DFT results

Within LDA, VRh (space group P4/mmm) is found to have a density of states within about 0.2 eV of the Fermi level of 1.113 states/eV per atom and a mean Fermi velocity of 4.323 10⁵ m/s.
Within PBEsol, PtPd3Ni4 (space group I4/mmm) (+1.5% equibiaxial strain in (001)) is found to have a density of states within about 0.2 eV of the Fermi level of 1.571 states/eV per atom, a spin polarisation near the Fermi level of -67.39 %, a largest spin moment on one atom of 0.754 μB, an energy relative to the unstrained cell of 3.679 meV/atom and a mean in-plane stress, positive in tension of 2.930 GPa.
Within WC, HfMnIrRh (space group F-43m) is found to have a density of states within about 0.2 eV of the Fermi level of 0.351 states/eV per atom, a mean Fermi velocity of 3.842 10⁵ m/s, a spin polarisation near the Fermi level of -39.06 % and a largest spin moment on one atom of 3.878 μB.
Fe7Ni (space group P2/m) was studied in BEEF-vdW, where its density of states within about 0.2 eV of the Fermi level equals 0.897 states/eV per atom, its spin polarisation near the Fermi level equals -0.16 % and its largest spin moment on one atom equals 2.468 μB.
Within OFR2, Zr2CoNi3Ge3 (space group Amm2) is found to have a density of states within about 0.2 eV of the Fermi level of 0.661 states/eV per atom.
MgCu4P2 (space group R-3m) was studied in HSE06, where its density of states within about 0.2 eV of the Fermi level equals 0.096 states/eV per atom.
La5Ag4Cd (space group P4/mmm) (+1% equibiaxial strain in (001)) was studied in r2SCAN, where its density of states within about 0.2 eV of the Fermi level equals 0.914 states/eV per atom and its mean in-plane stress, positive in tension equals 0.596 GPa.
Ag3HgSe2 (space group R32) was studied in r2SCAN, where its density of states within about 0.2 eV of the Fermi level equals 0.169 states/eV per atom.
Within MS2, LaCoZn (space group P-62m) (in the unit cell of LaIrZn) is found to have a density of states within about 0.2 eV of the Fermi level of 0.753 states/eV per atom.
Within PBEsol, HfZr2C2 (space group P3m1) is found to have a density of states within about 0.2 eV of the Fermi level of 0.242 states/eV per atom.
Within LDA, Hf2VSe4Te2 (space group Cm) is found to have a density of states within about 0.2 eV of the Fermi level of 0.483 states/eV per atom, a spin polarisation near the Fermi level of 72.79 % and a largest spin moment on one atom of 1.413 μB.
Within SCAN, IrS2 (space group P42/mnm) is found to have a density of states within about 0.2 eV of the Fermi level of 0.803 states/eV per atom.
Within OFR2, MgLi5 (space group P-62m) is found to have a density of states within about 0.2 eV of the Fermi level of 0.440 states/eV per atom.
YTaPb (space group P4/nmm) (in the unit cell of YTaGe) was studied in BEEF-vdW, where its density of states within about 0.2 eV of the Fermi level equals 0.832 states/eV per atom.
Within PBEsol, PtPdSi (space group P4/nmm) is found to have a density of states within about 0.2 eV of the Fermi level of 0.189 states/eV per atom and an energy relative to the Pnma structure of 92.71 meV/atom.
DyCu2Si2 (space group I4/mmm) (+2% uniaxial strain along [001]) was studied in PBEsol (remark: doubtful: the run may have ended in a false, metastable or unconverged electronic or spin state), where its density of states within about 0.2 eV of the Fermi level equals 1.865 states/eV per atom, its spin polarisation near the Fermi level equals -86.36 %, its largest spin moment on one atom equals 4.671 μB and its energy relative to the unstrained cell equals 17.25 meV/atom. Experiment gives unstrained DyCu2Si2 (I4/mmm) an ordered moment of 8.2 μB (for Dy, neutron powder diffraction).